First-principles data

Experimentally, unstrained Sn (Fd-3m) has a volume of 34.19 Å³/atom (diffraction). We ran PBEsol on alpha-Sn [Fd-3m] (+1.5% biaxial strain in the (001) plane) and found that its average volume per atom is 35 A^3/atom.
Experiment gives WB2 (P6/mmm) a volume of 8.03 Å³/atom (diffraction). We ran SevenNet-l3i5 (machine-learned potential) on AlB2-type tungsten diboride and found that its average volume per atom is 9 A^3/atom.
When Zn2SSe [I-42d] (+1% biaxial strain in the (110) plane) is calculated with r²SCAN, the lowest zone-center optical phonon frequency (negative if imaginary) is 80.16 cm⁻¹.
We ran Stillinger-Weber (force field) on ZnCd₃SSe₂Te [Cm] (+3% uniaxial strain along [010], other dimensions held) (remark: without LO-TO splitting) and found that its top zone-centre optical mode is 388 cm⁻¹.
When Ga2AlB2P5 [R3m] is calculated with HSE06, the calculated direct band gap is 1.585 eV and the direction-averaged hole mass m_h (harmonic mean) is 0.321 m₀.
When Ni3InSnSe2 [R-3m] is calculated with PBEsol, the a is 5.367 Å, the c lattice constant is 13.91 Å, the ρ_calc is 8.145 g cm⁻³ and the mean nearest-neighbor separation is 2.411 Å.
We ran PBEsol on YHfNbO₆ [P3̄1c] (remark: without LO-TO splitting) and found that its top zone-centre optical mode is 716 cm⁻¹.
When Hf2PtS6 [P-3m1] is calculated with HSE06+D3, the a is 3.580 Å, the c lattice constant is 17.30 Å, the ρ_calc is 6.435 g cm⁻³, the mean nearest-neighbor separation is 2.477 Å, the d_min(S–first shell) is 2.382 Å and the longest S bond length in the first coordination shell is 2.525 Å.
We ran r²SCAN on Rb3K2AgO2Te [P-4m2] and found that its heat of formation is -1.1 eV atom⁻¹.
We ran PET-OMat-S (machine-learned potential) on Ta₃In [Pm3̄n] (remark: without LO-TO splitting) and found that its top zone-centre optical mode is 212 cm⁻¹.
We ran PET-OMat-S (machine-learned potential) on ScRhNiIn [F4̄3m] (remark: without LO-TO splitting) and found that its top zone-centre optical mode is 227 cm⁻¹.
When PbGeO₄ [Pnc2] is calculated with HSE06, the calculated band gap is 1.6 eV.
When MgZn₃O₄ [R3̄m] (at 8 GPa) is calculated with PET-OMat-S (machine-learned potential), the average lattice thermal conductivity at 300 K is 6.389 W m-1 K-1, the lattice thermal conductivity perpendicular to the c axis at 300 K is 7.130 W m-1 K-1, the phonon thermal conductivity along the c-axis at 300 K is 4.908 W m-1 K-1 and the κ_l,avg (300 K, no isotope scattering) is 6.492 W m-1 K-1.
We ran HSE06 on In₃Al₂P₄Sb [Imm2] and found that its calculated band gap is 1.2 eV.
We ran PBEsol on ScIn₂AlN₄ [Cmmm] and found that its B_0 is 203 GPa.
We ran PET-MAD-S 1.6+D3(BJ) (machine-learned potential) on Fr₂AgAsCl₆ [Fm3̄m] (remark: without LO-TO splitting) and found that its top zone-centre optical mode is 259 cm⁻¹.